Cs₂Sn₂Cl₃Br₃ in No. 25, -2.4% biaxial strain in the (001) plane by r²SCAN => calculated direct band gap 0.777 eV [expt.: unstrained CsSnCl1.5Br1.5 (alloy, Pm-3m): band gap 2.26 eV (diffuse reflectance)]
CsBa₂Br₅ in No. 140 by PET-OMAD-S (machine-learned potential) => Voigt–Reuss–Hill shear modulus 8.32 GPa, Hill-averaged Young's modulus 20.69 GPa, elastic tensor component C11 35.00 GPa, elastic tensor component C12 13.57 GPa, elastic tensor component C13 6.17 GPa, elastic tensor component C33 14.27 GPa
Cu₂ZnPbS₄ in No. 82 by GGA-PBE => calculated bandgap energy 0.00 eV
Zn₆Te₅S in No. 157 by LDA => heat of formation -0.33 eV/atom
ScGe₂SbTe₅ in No. 156, at 6 GPa by LDA => atomic volume 25.3 Å³ per atom
In₂AlGaN₄ in No. 8, -1% biaxial strain in the (100) plane by GGA-PBEsol => lattice parameter along the a axis 12.27 angstrom, unit-cell parameter b 3.293 angstrom, c 5.749 angstrom, ρ_calc 6.158 g/cc, mean nearest-neighbour (NN) spacing 1.966 angstrom, min. Ga–1NN distance 1.948 angstrom
body-centered cubic Na by r²SCAN => atomic volume 37.7 Å³ per atom [expt.: volume 37.71 Å³/atom (5 K, diffraction)]
CuSbSe₂ in No. 160 by GGA-PBE => atomic volume 26.8 Å³ per atom
Pb₂BiTaO₆ in No. 38 by LDA => effective mass of electrons 0.51 m_0
In₄AlAs₃Sb₂ in No. 8 by PET-OMat-S (machine-learned potential) => incompressibility 45 GPa
Co₅Ag₆Cu in No. 156 by MACE-MPA-0 (machine-learned potential) => heat of formation 0.28 eV/atom
VPtNi in No. 47, -1.5% biaxial strain in the (001) plane by GGA-PBEsol => lattice parameter along the a axis 2.617 angstrom, unit-cell parameter b 3.537 angstrom, c 8.066 angstrom, ρ_calc 13.55 g/cc, mean nearest-neighbour (NN) spacing 2.537 angstrom, min. Ni–1NN distance 2.437 angstrom